DFT results

[vdW-DF3-opt2] AgCo2Ti2 [P4/mbm, #127], using the Hf2Co2Ag cell parameters: density of states within about 0.2 eV of the Fermi energy = 1.071 states/eV per atom
[MS0] Al3NiCoIrZr3 [P-6, #174], ε_biax = +3.6% in the (0001) plane, all other strains zero: calculated band gap = 0.0 eV
[DFT (r2SCAN)] SnIr2Mn [Fm-3m, #225], using the MnIr2Ga cell parameters: magnetization M = 1.3 μ_B/atom
[SCAN] CaCdOS [P63mc]: electron band mass = 0.28 m₀
[DFT (r2SCAN)] Ga2SrBaCl10 [Imm2, #44]: mass density = 3.268 g/cm3, average nearest-neighbor distance = 2.497 Å, a-axis length = 6.607 Å, b = 18.06 Å, lattice parameter c = 6.122 Å, average distance from the Cl site to its first coordination shell = 2.642 Å
[PET-MAD-S 1.6+D3(BJ) (machine-learned potential)] Ne [Fm-3m, #225]: bulk elastic modulus = 4 GPa; vs experiment: Ne (fcc, Fm-3m): bulk modulus = 1.1 GPa (0 K)
[hybrid DFT (HSE06)] RbBrF [I4/mmm, #139], using the RbClF cell parameters: calculated band gap = 3.9 eV
[DFT-PBEsol] BiTiF6 [R-3], -0.75% uniaxial strain along [0001]: magnetization M = 0.1 μ_B/atom
[SevenNet-l3i5 (machine-learned potential)] AgGdO2 [P63/mmc, #194] (remark: without LO-TO splitting): highest Γ-point phonon frequency = 613 1/cm
[DFT (r2SCAN)] Ni5Au [P4/mmm]: V/N = 12 Å³ per atom
[hybrid DFT (HSE06)] NiTa [Pnma, #62]: E_form = -0.1 eV atom⁻¹
[DFT (LDA)] SnW3 [Pm-3n, #223]: density of states within about 0.2 eV of the Fermi energy = 0.468 states/eV per atom
[hybrid DFT (HSE06)] Mo2Ag2O7 [P-1, #2], biaxial ε_∥ = +1%, (100) plane: electron band mass = 2.16 m₀
[PET-OMat-S (machine-learned potential)] La4RhAg3 [Pmm2], -0.75% biaxial strain in the (100) plane: V/N = 28 Å³ per atom
[MACE-MPA-0 (machine-learned potential)] Sn2InTe4 [P2/m]: V/N = 34 Å³ per atom
[DFT (r2SCAN)] CoSr2Ge [R3m, #160], using the Sr2IrGe cell parameters: average nearest-neighbor distance = 2.837 Å, mean distance between the cobalt site and the 3 closest atoms = 2.478 Å
[PET-MAD-S 1.6 (machine-learned potential)] Mo3W4 [R-3m, #166], biaxial ε_∥ = +1.2%, (0001) plane: E_strain = 5.361 meV/atom, average in-plane stress (σ_xx + σ_yy)/2 (tensile > 0) = 4.495 GPa
[PET-OMAD-S (machine-learned potential)] TlCs2Cl5 [I4mm, #107]: V/N = 36 Å³ per atom; vs experiment: TlCs2Cl5 (Pnma): volume = 32.49 Å³/atom (diffraction)
[DFT (r2SCAN)] CSi4 [I41/amd, #141]: density of states within about 0.2 eV of the Fermi energy = 0.083 states/eV per atom, Hill-averaged shear modulus G_H = 82.79 GPa, Young's modulus (Voigt–Reuss–Hill average) = 202.5 GPa, elastic stiffness coefficient c11 = 213.3 GPa, elastic stiffness coefficient c12 = 68.07 GPa, elastic stiffness coefficient c13 = 76.46 GPa
[DFT-PBEsol] ordered Hf2Te0.5S0.5 [Pmma, #51]: density of states within about 0.4 eV of the Fermi energy = 0.463 states/eV per atom, ΔE relative to the P-6m2 ordered structure (0% unlike pairs) = 49.02 meV/atom
[CHGNet 0.3.0 (machine-learned potential)] Zn2OS [Pmmn] (remark: without LO-TO splitting): highest Γ-point phonon frequency = 484 1/cm
[MACE-MPA-0 (machine-learned potential)] SnCdN2 [I-42d, #122]: V/N = 16 Å³ per atom
[PET-OMat-S (machine-learned potential)] Al4Ag [R-3m, #166], -2.4% [1-100] uniaxial strain: E_strain = 2.046 meV/atom, σ_uniaxial (tensile > 0) = -1.665 GPa
[DFT (r2SCAN)] Fe2CrMn5Mo4 [C2/m, #12]: V/N = 12 Å³ per atom